First-principles data

DFT-PBE run on GaLiSe2 [R3m] finished: volume = 24 Å³ per atom; vs observed: GaLiSe2 (Pna21): volume 22.98 Å³/atom (diffraction)